First-principles data

compound, symmetry, functional, K0 [GPa], expt.
Bi2 O11 Si4, "P1, no. 1", r²SCAN, 9, -
Ho2Ni12As7, P-6, r²SCAN, 162, -
Lu2Si2O7, Fd-3m, r²SCAN, 255, -
Ca2 Mn1 O6 W1, "P21/c, no. 14", r²SCAN+U, 145, -
Mo2O3, Pbcn, r²SCAN+U, 201, -
Mo1 O8 V2, "P21/m, no. 11", r²SCAN+U, 48, -
columbite-type nickel metavanadate, -, r²SCAN+U+rVV10, 177, -
Hf7 N4 O8, "P-1, no. 2", r²SCAN, 217, -
Cs4 Se4 Zn1, "P21/m, no. 11", r²SCAN+rVV10, 12, -
Co17Ni12, I-43m, r²SCAN, 206, -
Ge3 Zr5, "I4/mcm, no. 140", r²SCAN, 127, -
Fe2 Si2 Sm1, "I4/mmm, no. 139", GGA-PBEsol, 148, -
Ag2 Hf1 I6, "Fdd2, no. 43", r²SCAN+rVV10, 21, -
Bi1 Cs1 Mo1 O6, "Pnma, no. 62", r²SCAN+U, 85, -
Al4 Mo31 Rh5, "P4/nmm, no. 129", r²SCAN, 257, -
Ti3N4, Pm-3m, r²SCAN, 268, Ti3N4 (I-43d): bulk modulus = 290 GPa (X-ray P-V equation of state in a diamond anvil cell)